DFT (PBE) predicts that a two-dimensional (2D) nanosheet of Ga2SeS has a length of lattice vector a of 3.732 Å, a unit-cell edge length b of 19.36 Å, a mean NN distance of 2.414 Å, a height difference Δz between the highest and lowest atoms of 4.959 Å and an avg. distance from Ga to its 4 NNs of 2.447 Å.

rev-vdW-DF2 predicts that a sheet of SnGeSe2 has a length of lattice vector a of 4.057 Å, a unit-cell edge length b of 4.438 Å, a mean NN distance of 2.633 Å, a height difference Δz between the highest and lowest atoms of 8.431 Å and an avg. distance from Se to its 3 NNs of 2.709 Å.

rev-vdW-DF2 gives MnNiCl2I2 (No. 8) a length of lattice vector a of 12.59 Å, a unit-cell edge length b of 3.804 Å, a c-axis length of 6.552 Å, a crystal density of 4.716 g/cm³, a mean NN distance of 2.561 Å and a conventional unit cell angle β of 100.4 degrees.

DFT (r2SCAN) predicts that Zn substituting for Cu in delafossite CuAlO2 (R-3m) (1 in 7) has a length of lattice vector a of 2.842 Å, a c-axis length of 17.15 Å, a mean distance between the dopant and its 2 nearest neighbours of 1.993 Å and a relative change in mean atomic volume of 0.993 %.

DFT (PBE) gives β-trigermanium tetranitride a length of lattice vector a of 8.122 Å and a c-axis length of 3.111 Å. Experiment gives it a = 8.028, c = 3.077 Å (β).

DFT (PBE) predicts that IrPt3Si4 (No. 6) has a length of lattice vector a of 5.542 Å, a unit-cell edge length b of 3.619 Å and a c-axis length of 6.021 Å.

DFT (r2SCAN) gives As substituting for Te (next to 3 Cd and 3 Mg) in CdMg4SeTe4 (R-3m) (1 in 12) a length of lattice vector a of 4.122 Å, a c-axis length of 51.22 Å, a mean distance between the dopant and its 6 nearest neighbours of 2.768 Å and a relative change in mean atomic volume of -1.633 %.

DFT (PBEsol) gives O replacing N (site 3 of 3) in Sc4AlN5 (No. 166) (1 of 20 replaced) a length of lattice vector a of 3.104 Å, a c-axis length of 37.89 Å, a mean distance between the dopant and its 6 nearest neighbours of 2.241 Å and a relative change in mean atomic volume of -0.344 %.

DFT (PBEsol) gives Au2Ag (P-3m1) a length of lattice vector a of 2.880 Å, a c-axis length of 7.034 Å, a crystal density of 16.49 g/cm³, a mean NN distance of 2.857 Å and a minimum interatomic distance of 2.857 Å.

DFT (PBE) predicts that Au replacing Pt (next to 8 Co and 4 Mn) in Mn3Co3Pt2 (No. 99) (Au doping level: 12.5%) (remark: not the ground state) has a length of lattice vector a of 3.790 Å, a c-axis length of 7.485 Å, a mean distance between the dopant and its 12 nearest neighbours of 2.659 Å and a relative change in mean atomic volume of 0.548 %.

DFT (PBE) predicts that TiRu3O8 (No. 71) has a length of lattice vector a of 5.909 Å, a unit-cell edge length b of 6.604 Å, a c-axis length of 6.604 Å, a crystal density of 6.174 g/cm³, a mean NN distance of 1.944 Å and an avg. distance from Ru to its 6 NNs of 1.981 Å.

DFT (r2SCAN) gives Cd substituting for Ga (6-fold site) in Pt2Ga3 (P-3m1) (11.1% Cd) a length of lattice vector a of 4.301 Å, a c-axis length of 5.232 Å, a mean distance between the dopant and its 6 nearest neighbours of 2.749 Å and a relative change in mean atomic volume of 2.371 %.

PBE+D3(BJ) gives As substituting for Se (site 5 of 5) in Sn3SSe5 (P3m1) (1 in 20) a length of lattice vector a of 3.799 Å, a c-axis length of 18.20 Å, a mean distance between the dopant and its 3 nearest neighbours of 2.747 Å and a relative change in mean atomic volume of -0.241 %.

DFT (r2SCAN) gives Ga replacing Sn (site 1 of 2) in Sn3GeO8 (No. 65) (1 of 6 replaced) a length of lattice vector a of 6.570 Å, a unit-cell edge length b of 6.616 Å, a c-axis length of 6.195 Å, a mean distance between the dopant and its 6 nearest neighbours of 1.999 Å and a relative change in mean atomic volume of -1.676 %.

DFT (PBEsol) gives Ta3Nb5N8 (No. 6) a length of lattice vector a of 5.112 Å, a unit-cell edge length b of 5.529 Å, a c-axis length of 5.911 Å and a conventional unit cell angle β of 90.01 degrees.

DFT (PBE) predicts that Ta substituting for W in WMo3N4 (P-3m1) (1 in 4) has a length of lattice vector a of 2.863 Å, a c-axis length of 11.48 Å, a mean distance between the dopant and its 6 nearest neighbours of 2.231 Å and a relative change in mean atomic volume of 0.387 %.

rev-vdW-DF2 predicts that In replacing Sn (site 2 of 2) in PbSn2O3 (No. 129) (1 of 8 replaced) has a length of lattice vector a of 3.878 Å, a c-axis length of 14.82 Å, a mean distance between the dopant and its 4 nearest neighbours of 2.303 Å and a relative change in mean atomic volume of -1.573 %.

DFT (r2SCAN) predicts that Al replacing Ge in Ti2CGe MAX phase (No. 194) (Al doping level: 25%) has a length of lattice vector a of 3.081 Å, a c-axis length of 13.10 Å, a mean distance between the dopant and its 12 nearest neighbours of 2.979 Å and a relative change in mean atomic volume of 1.049 %.

DFT (PBE) gives WN (tungsten mononitride) (No. 186) a length of lattice vector a of 2.915 Å, a c-axis length of 6.448 Å, a crystal density of 13.85 g/cm³, a mean NN distance of 2.002 Å and a minimum interatomic distance of 2.002 Å. Measurements on WN (phase not stated) find a density of 15940 kg/m³, or 15.94 g/cm³.

DFT (PBEsol) predicts that Zr substituting for Ti in half-Heusler TiNiSn (F-43m) (1 in 8) has a length of lattice vector a of 5.896 Å, a mean distance between the dopant and its 4 nearest neighbours of 2.587 Å and a relative change in mean atomic volume of 1.439 %.

DFT (r2SCAN) gives MgCdZn2O4 (No. 38) a length of lattice vector a of 3.321 Å, a unit-cell edge length b of 7.856 Å and a c-axis length of 8.274 Å.

DFT (r2SCAN) gives anti-K2NiF4-type Ca4As2O a length of lattice vector a of 4.547 Å and a c-axis length of 15.40 Å. Measurements on Ca4As2O (I4/mmm) find a = 4.537 Å.

PBE+D3(BJ) gives In replacing Mo in TaMoS4 (No. 187) (1 of 4 replaced) a length of lattice vector a of 3.297 Å, a c-axis length of 11.95 Å, a mean distance between the dopant and its 6 nearest neighbours of 2.574 Å and a relative change in mean atomic volume of 3.911 %.

DFT (PBEsol) gives Sn replacing In in InGaO3 (No. 155) (1 of 8 replaced) a length of lattice vector a of 5.297 Å, a c-axis length of 13.97 Å, a mean distance between the dopant and its 6 nearest neighbours of 2.112 Å and a relative change in mean atomic volume of 0.922 %.

DFT (PBE) gives MoGeSi (No. 63) a length of lattice vector a of 4.640 Å, a unit-cell edge length b of 8.074 Å, a c-axis length of 4.635 Å, a crystal density of 7.524 g/cm³, a mean NN distance of 2.643 Å and a minimum interatomic distance of 2.639 Å.

DFT (PBE) predicts that Sn replacing Ge in WGeSi (No. 107) (1 of 9 replaced) has a length of lattice vector a of 3.302 Å, a c-axis length of 8.152 Å, a mean distance between the dopant and its 10 nearest neighbours of 2.758 Å and a relative change in mean atomic volume of 1.768 %.

DFT (PBEsol) predicts that As substituting for Ge (site 1 of 2) in Si8C5Ge3 (P-4) (1 in 6) has a length of lattice vector a of 4.835 Å, a c-axis length of 9.353 Å, a mean distance between the dopant and its 4 nearest neighbours of 2.337 Å and a relative change in mean atomic volume of -0.350 %.

DFT (PBE) predicts that MoN (molybdenum mononitride) (No. 194) has a length of lattice vector a of 2.858 Å, a c-axis length of 11.39 Å, a crystal density of 9.064 g/cm³, a mean NN distance of 2.164 Å and a minimum interatomic distance of 2.148 Å. When MoN (phase not stated) is measured, the density is 9180 kg/m³.

DFT (PBEsol) gives N replacing O in cubic disilver oxide (No. 224) (1 of 8 replaced) a length of lattice vector a of 4.689 Å, a mean distance between the dopant and its 4 nearest neighbours of 1.977 Å and a relative change in mean atomic volume of -0.943 %.

DFT (PBE) predicts that Ge substituting for C (next to 6 Ta) in Ta2TiC3 (C2/m) (under -0.75% of biaxial strain in the (11-20) plane ({110} on the underlying cubic axes), 1 in 12) has a length of lattice vector a of 5.399 Å, a unit-cell edge length b of 3.247 Å, a c-axis length of 7.603 Å, a mean distance between the dopant and its 6 nearest neighbours of 2.428 Å and a relative change in mean atomic volume of 2.962 %.

DFT (r2SCAN) predicts that N replacing O (next to 2 Al and 2 Y) in YAlO3 (yttrium monoaluminate) (No. 155) (N doping level: 2.38%) has a length of lattice vector a of 5.353 Å, a c-axis length of 13.79 Å, a mean distance between the dopant and its 4 nearest neighbours of 2.099 Å and a relative change in mean atomic volume of 0.335 %.

DFT (PBEsol) gives Ta2MoCN2 (Pm) a length of lattice vector a of 2.925 Å, a unit-cell edge length b of 2.847 Å, a c-axis length of 7.714 Å, a crystal density of 13.11 g/cm³, a mean NN distance of 2.203 Å and an avg. distance from Mo to its 6 NNs of 2.203 Å.